We ran GGA-PBE on ordered BaHf0.5Zr0.5O3 (space group P4/mmm) and found that its cell volume per atom is 15 Å^3/atom.
We ran GGA-PBEsol on ordered Co2Hf0.5Zr0.5Si2 (space group Cmmm) and found that its cell volume per atom is 13 Å^3/atom.
When ordered MgS0.5Se0.5 (space group P3m1) is calculated with SevenNet-l3i5 (machine-learned potential), the cell volume per atom is 25 Å^3/atom.
We ran LDA on ScNbCo2Sb2 (space group R3m) and found that its cell volume per atom is 17 Å^3/atom.
When wurtzite HgTe is calculated with CHGNet 0.3.0 (machine-learned potential), the cell volume per atom is 37 Å^3/atom. In experiments on HgTe (F-43m), the volume is 33.50 Å³/atom (diffraction).
We ran PET-OMAD-S (machine-learned potential) on TaNbC (space group P3m1) and found that its cell volume per atom is 14 Å^3/atom.
When Ta2O5 (space group Cmmm) is calculated with SevenNet-l3i5+D3(BJ) (machine-learned potential), the cell volume per atom is 14 Å^3/atom. As measured, Ta2O5 (Pmmm) has a volume of 12.73 Å³/atom (diffraction).
When pyrite-type PtP2 (space group Pa-3) is calculated with PET-OMat-S (machine-learned potential), the cell volume per atom is 16 Å^3/atom. As measured, PtP2 (Pa-3) has a volume of 15.40 Å³/atom (diffraction).
We ran PET-OMAD-S (machine-learned potential) on SnSiO4 (space group I41/amd) and found that its cell volume per atom is 11 Å^3/atom.
We ran PW91 on W2MoSiGe5 (space group C2) and found that its cell volume per atom is 15 Å^3/atom.
When alpha-quartz SiO2 (space group P3221) is calculated with rigid-ion Morse (force field), the cell volume per atom is 13 Å^3/atom. Measurements on it find a volume of 12.58 Å³/atom (298 K, diffraction).
When IrPd (space group P4/mmm) is calculated with PET-OMat-S (machine-learned potential), the cell volume per atom is 15 Å^3/atom.
We ran LDA on MgAg2SiTe4 (space group C2) and found that its cell volume per atom is 30 Å^3/atom.
We ran GGA-PBEsol on Ge2N2O (space group Cmc21) and found that its cell volume per atom is 14 Å^3/atom. Measurements on it find a volume of 13.68 Å³/atom (diffraction).
When AuIn4 (space group Ccce) is calculated with r²SCAN, the cell volume per atom is 25 Å^3/atom.
We ran GGA-PBEsol on HfZrTiN3 (space group Imm2) and found that its cell volume per atom is 11 Å^3/atom.